{"compound": "CuAu-ordered In₀.₅Ga₀.₅P", "space_group": "P4̄m2", "system": "biaxial ε∥ = +2%, (001) plane", "method": "DFT (PBEsol)", "polycrystalline P-wave velocity [km s⁻¹]": 5.214, "shear sound speed (polycrystalline) [km s⁻¹]": 2.975, "θD from elastic constants [K]": 345.6}
{"compound": "MgO", "system": "+4.5% shear deformation between [110] and [001]", "experiment": "unstrained MgO (Fm-3m): transverse speed of sound 6.05 km/s (Voigt-Reuss-Hill average of measured elastic constants); unstrained MgO (periclase, Fm-3m): Debye temperature 946 K (single crystal); unstrained MgO (rock salt, Fm-3m): longitudinal speed of sound 9.71 km/s (polycrystal)", "method": "DFT (PBEsol)", "polycrystalline P-wave velocity [km s⁻¹]": 9.514, "shear sound speed (polycrystalline) [km s⁻¹]": 5.899, "θD from elastic constants [K]": 918.6}
{"compound": "CsCl-type BeNi", "method": "PET-OMAD-S (machine-learned potential)", "polycrystalline P-wave velocity [km s⁻¹]": 6.711, "shear sound speed (polycrystalline) [km s⁻¹]": 3.643, "θD from elastic constants [K]": 589.9}
{"compound": "cubic BP", "experiment": "Debye temperature 985 K", "method": "DFT (PBEsol)", "polycrystalline P-wave velocity [km s⁻¹]": 11.36, "shear sound speed (polycrystalline) [km s⁻¹]": 7.380, "θD from elastic constants [K]": 1066}
{"compound": "B1 ScP", "method": "PET-OMAD-S (machine-learned potential)", "polycrystalline P-wave velocity [km s⁻¹]": 7.162, "shear sound speed (polycrystalline) [km s⁻¹]": 4.150, "θD from elastic constants [K]": 522.7}
{"compound": "half-Heusler TiNiSi", "method": "PET-OMAD-S (machine-learned potential)", "polycrystalline P-wave velocity [km s⁻¹]": 7.293, "shear sound speed (polycrystalline) [km s⁻¹]": 4.256, "θD from elastic constants [K]": 582.7}
{"compound": "ordered Ta₀.₅Nb₀.₅Ir₃", "space_group": "Fm3̄m", "method": "DFT (PBEsol)", "polycrystalline P-wave velocity [km s⁻¹]": 5.714, "shear sound speed (polycrystalline) [km s⁻¹]": 3.370, "θD from elastic constants [K]": 454.3}
{"compound": "rock-salt PbTe", "space_group": "Fm3̄m", "experiment": "longitudinal speed of sound 2910 m/s (300 K, ultrasonic pulse-echo), transverse speed of sound 1610 m/s, or 1.61 km/s (300 K, ultrasonic pulse-echo), Debye temperature 125 K (cubic, single crystal)", "method": "DFT-LDA", "polycrystalline P-wave velocity [km s⁻¹]": 3.209, "shear sound speed (polycrystalline) [km s⁻¹]": 1.849, "θD from elastic constants [K]": 191.5}
{"compound": "HgTe", "space_group": "F4̄3m", "experiment": "longitudinal speed of sound 2.76 km/s (298 K), Debye temperature 147.5 K", "method": "PET-OMAD-S (machine-learned potential)", "polycrystalline P-wave velocity [km s⁻¹]": 2.497, "shear sound speed (polycrystalline) [km s⁻¹]": 1.052, "θD from elastic constants [K]": 108.6}
{"compound": "HfAu₂Al", "space_group": "Fm3̄m", "method": "PET-OMAD-S (machine-learned potential)", "polycrystalline P-wave velocity [km s⁻¹]": 3.483, "shear sound speed (polycrystalline) [km s⁻¹]": 1.202, "θD from elastic constants [K]": 156.9}
{"compound": "half-Heusler MgNiBi", "space_group": "F-43m", "method": "PET-OMAD-S (machine-learned potential)", "polycrystalline P-wave velocity [km s⁻¹]": 3.917, "shear sound speed (polycrystalline) [km s⁻¹]": 2.225, "θD from elastic constants [K]": 272.9}
{"compound": "A15 V₃Sb", "method": "PET-OMAD-S (machine-learned potential)", "polycrystalline P-wave velocity [km s⁻¹]": 6.064, "shear sound speed (polycrystalline) [km s⁻¹]": 3.275, "θD from elastic constants [K]": 446.9}
{"compound": "Ga₃BP₄", "space_group": "P4̄3m", "method": "PET-MAD-S 1.6 (machine-learned potential)", "polycrystalline P-wave velocity [km s⁻¹]": 6.754, "shear sound speed (polycrystalline) [km s⁻¹]": 4.055, "θD from elastic constants [K]": 511.7}
{"compound": "zinc-blende BeSe", "space_group": "F4̄3m", "method": "PET-OMAD-S (machine-learned potential)", "polycrystalline P-wave velocity [km s⁻¹]": 5.771, "shear sound speed (polycrystalline) [km s⁻¹]": 3.444, "θD from elastic constants [K]": 442.4}
{"compound": "rock-salt SnAs", "space_group": "Fm-3m", "experiment": "Debye temperature 204 K (single crystal, calorimetric, T^3 term of low-temperature specific heat)", "method": "PET-OMat-S (machine-learned potential)", "polycrystalline P-wave velocity [km s⁻¹]": 4.213, "shear sound speed (polycrystalline) [km s⁻¹]": 2.418, "θD from elastic constants [K]": 275.9}
{"compound": "NaCl-type SrS", "method": "MACE-MPA-0+D3(BJ) (machine-learned potential)", "polycrystalline P-wave velocity [km s⁻¹]": 5.203, "shear sound speed (polycrystalline) [km s⁻¹]": 3.095, "θD from elastic constants [K]": 340.8}
{"compound": "NiRu2Ga3", "space_group": "P-3m1", "method": "DFT (PBEsol)", "polycrystalline P-wave velocity [km s⁻¹]": 5.723, "shear sound speed (polycrystalline) [km s⁻¹]": 2.975, "θD from elastic constants [K]": 422.7}
{"compound": "rock-salt RbI", "space_group": "Fm3̄m", "experiment": "longitudinal speed of sound 2.24 km/s (B1, polycrystal), transverse speed of sound 1.179 km/s (NaCl structure, polycrystal, derived from elastic constants and density, VRH average), Debye temperature 103 K", "method": "DFT (PBEsol)", "polycrystalline P-wave velocity [km s⁻¹]": 2.235, "shear sound speed (polycrystalline) [km s⁻¹]": 1.207, "θD from elastic constants [K]": 110.0}
{"compound": "Li2CuGe", "space_group": "F-43m", "method": "PET-OMat-S (machine-learned potential)", "polycrystalline P-wave velocity [km s⁻¹]": 4.998, "shear sound speed (polycrystalline) [km s⁻¹]": 2.985, "θD from elastic constants [K]": 416.2}
{"compound": "ordered Ga₀.₅Al₀.₅N", "space_group": "P4/mmm", "system": "-0.75% [110] uniaxial strain", "method": "DFT (PBEsol)", "polycrystalline P-wave velocity [km s⁻¹]": 9.239, "shear sound speed (polycrystalline) [km s⁻¹]": 5.628, "θD from elastic constants [K]": 894.4}
{"compound": "AuCu3-type Pd₃Lu", "method": "PET-OMAD-S (machine-learned potential)", "polycrystalline P-wave velocity [km s⁻¹]": 4.452, "shear sound speed (polycrystalline) [km s⁻¹]": 2.398, "θD from elastic constants [K]": 314.4}
{"compound": "beta-SrBr₂", "space_group": "Fm3̄m", "method": "PET-OMAD-S (machine-learned potential)", "polycrystalline P-wave velocity [km s⁻¹]": 3.255, "shear sound speed (polycrystalline) [km s⁻¹]": 1.601, "θD from elastic constants [K]": 167.8}
{"compound": "HfTiC2", "space_group": "P4/mmm", "method": "DFT (PBEsol)", "polycrystalline P-wave velocity [km s⁻¹]": 7.334, "shear sound speed (polycrystalline) [km s⁻¹]": 4.453, "θD from elastic constants [K]": 655.6}
{"compound": "CdPb₃F₈", "space_group": "Pm3̄m", "method": "DFT (PBEsol)", "polycrystalline P-wave velocity [km s⁻¹]": 3.913, "shear sound speed (polycrystalline) [km s⁻¹]": 1.808, "θD from elastic constants [K]": 240.9}
{"compound": "rock-salt BaS", "method": "PET-OMAD-S (machine-learned potential)", "polycrystalline P-wave velocity [km s⁻¹]": 4.170, "shear sound speed (polycrystalline) [km s⁻¹]": 2.327, "θD from elastic constants [K]": 243.1}
{"compound": "Nb₂Fe₂SbAs", "space_group": "P4̄m2", "method": "DFT (PBEsol)", "polycrystalline P-wave velocity [km s⁻¹]": 6.107, "shear sound speed (polycrystalline) [km s⁻¹]": 3.311, "θD from elastic constants [K]": 436.7}
{"compound": "tetragonal MgH₂", "system": "+6.75% shear deformation between [001] and [100]", "method": "DFT (PBEsol)", "polycrystalline P-wave velocity [km s⁻¹]": 8.033, "shear sound speed (polycrystalline) [km s⁻¹]": 4.683, "θD from elastic constants [K]": 717.6}
{"compound": "Ru₄Al₃Si", "space_group": "Im3̄m", "method": "DFT-LDA", "polycrystalline P-wave velocity [km s⁻¹]": 7.056, "shear sound speed (polycrystalline) [km s⁻¹]": 3.896, "θD from elastic constants [K]": 554.9}
{"compound": "PbF2", "space_group": "Fm-3m", "system": "at 5 GPa", "experiment": "PbF2 (fluorite, Fm-3m) at ambient pressure: longitudinal speed of sound 3.407 km/s (single crystal, 298 K, Hill average of single-crystal constants, resonance), transverse speed of sound 1.717 km/s (300 K, Hill average of single-crystal elastic constants, ultrasonic pulse), Debye temperature 218.8 K (single crystal, 298 K, from elastic constants, from Hill average velocities, resonance)", "method": "PET-OMAD-S (machine-learned potential)", "polycrystalline P-wave velocity [km s⁻¹]": 3.789, "shear sound speed (polycrystalline) [km s⁻¹]": 1.529, "θD from elastic constants [K]": 204.1}
{"compound": "PdAuCu6", "space_group": "Fm-3m", "method": "DFT (PBEsol)", "polycrystalline P-wave velocity [km s⁻¹]": 4.796, "shear sound speed (polycrystalline) [km s⁻¹]": 2.399, "θD from elastic constants [K]": 345.1}
{"compound": "ScCu", "space_group": "Pm3̄m", "system": "lattice parameters set to ScAu values", "method": "PET-OMAD-S (machine-learned potential)", "polycrystalline P-wave velocity [km s⁻¹]": 4.503, "shear sound speed (polycrystalline) [km s⁻¹]": 2.540, "θD from elastic constants [K]": 316.1}
{"compound": "Ta", "space_group": "Im-3m", "experiment": "longitudinal speed of sound 4.16 km/s, transverse speed of sound 2.03 km/s, Debye temperature 230 K (approximate value)", "method": "PET-OMat-S (machine-learned potential)", "polycrystalline P-wave velocity [km s⁻¹]": 3.764, "shear sound speed (polycrystalline) [km s⁻¹]": 1.446, "θD from elastic constants [K]": 185.4}